tetragonal Li2MgNb2O7 (I4/mmm, no. 139) by MACE-MPA-0 (machine-learned potential) => frequency of the lowest Γ-point optical mode (negative values denote imaginary frequencies) -230.8 cm^-1
trigonal Y3C2Br (P-3m1, no. 164), biaxially strained by +1.5% in the (0001) plane, cell otherwise fixed by PET-OMat-S (machine-learned potential) (remark: without LO-TO splitting) => highest Γ-point phonon frequency 498 cm^-1
trigonal Zn4S3Se (P3m1, no. 156), under 3 GPa by HSE06@PBE => calculated bandgap 2.89 eV
rock-salt AgF (Fm-3m) by r²SCAN => atomic volume 14.9 Å³/atom; vs expt.: volume 14.89 Å³/atom (diffraction)
rhombohedral In4NPSb2 (R3m, no. 160) by GGA-PBE => E_f 0.12 eV atom⁻¹
tetragonal HgIn2S4 (P-42m, no. 111) by PET-OMAD-S+D3(BJ) (machine-learned potential) => GH 17.82 GPa, VRH-averaged elastic modulus E 46.24 GPa, C11 53.79 GPa, C12 38.57 GPa, C13 28.48 GPa, C33 47.34 GPa
cubic SrF2 (Fm-3m), +2.4% biaxial strain in the (110) plane by PBE+D3(BJ) => atomic volume 17.2 Å³/atom; vs expt.: unstrained SrF2 (Fm-3m): volume 15.54 Å³/atom (diffraction)
WMoS3Se, sheet by r²SCAN => average two-dimensional elastic modulus E2D 132.5 N/m